Simulation summary

compound & symmetry & system & theory & remark & calculated minimum direct band gap [eV] & measured \\
\hline
W$_4$SSe$_7$ & P3m1 & - & rev-vdW-DF2 & - & 1.055 & - \\
Pb$_5$SnSe$_6$ & P2/m & ε$_{biax}$ = +0.8% in the (010) plane & HSE06 & - & 0.502 & - \\
LiC & Immm & - & GGA-PBEsol & - & 3.415 & - \\
ZrTiO$_4$ & Pc & ε$_{biax}$ = -1.2% in the (010) plane & LDA & - & 2.983 & unstrained ZrTiO4 (alloy, Pbcn): band gap = 3.65 eV (diffuse reflectance at room temperature) \\
Ruddlesden-Popper Sr$_2$ZrO$_4$ & - & under 4 GPa & MS2 & - & 3.671 & - \\
HgZnSTe & P3m1 & -0.75% biaxial strain in the (0001) plane & HSE06 & - & 0.574 & - \\
MgHg$_4$S$_5$ & I-4 & uniaxially strained by -1.5% along [110] & RPBE+D3 & - & 0.329 & - \\
Ag$_2$PbAsI & P3m1 & - & r2SCAN+rVV10 & - & 0.986 & - \\
Al4PAs3 & P-43m & - & HSE06+D3(BJ) & - & 2.034 & - \\
Sn$_2$GeTe$_3$ & P-3m1 & - & HSE06@PBE & - & 0.368 & - \\
Al$_3$B$_5$N$_8$ & Pm & - & HSE06 & - & 3.603 & - \\
CsRbHfI$_6$ & F-43m & - & HSE03 & - & 2.751 & - \\
Sn2PtS6 & P-3m1 & - & GGA-PBE & - & 1.492 & - \\
GeSiO$_4$ & Cmmm & ε$_{biax}$ = +1% in the (100) plane & HSE06@PBE & - & 4.743 & - \\
MgCl$_2$ & - & 2D sheet, cell parameters taken from MgBr$_2$ & HSE06@PBE & - & 7.093 & - \\
willemite-II Si3N4 & I-43d & +1.2% uniaxial strain along [111] & GGA-PBE & - & 4.122 & unstrained Si3N4 (cubic spinel, Fd-3m): band gap = 4.8 eV (powder, soft X-ray absorption and emission spectroscopy) \\
Ge$_2$Sc$_2$Te$_5$ & P-3m1 & under biaxial strain of +2% in the (0001) plane, other dimensions fixed & rev-vdW-DF2 & - & 0.793 & - \\
Na2CsScF6 & I4/m & - & MS2 & - & 5.488 & - \\
PX-phase PbTiO$_3$ & - & ε$_{biax}$ = +3.6% in the (001) plane & GGA-PBEsol & - & 2.381 & - \\
Ga3Al2N5 & I-4m2 & - & HSE06 & - & 3.900 & Al0.4Ga0.6N (alloy, wurtzite, P63mc): band gap = 4.22 eV (film, 295 K, optical transmission) \\
Ge$_2$SSe & C2/m & - & PW91 & doubtful: the gap is so narrow that the bands may be crossed or inverted & 0.125 & Ge2SSe (alloy, Pnma): smallest direct gap = 1.38 eV (polarised absorption and photoreflectance) \\
GeSe & - & 2D sheet & rSCAN & - & 2.775 & - \\
CsKPb$_2$Cl$_6$ & P4/mmm & - & HSE06@PBE & - & 2.518 & - \\
MgZnO$_2$ & Cm & under 3 GPa & mBJ & - & 3.837 & MgZnO2 (alloy, P63mc): band gap = 4.5 eV (film) \\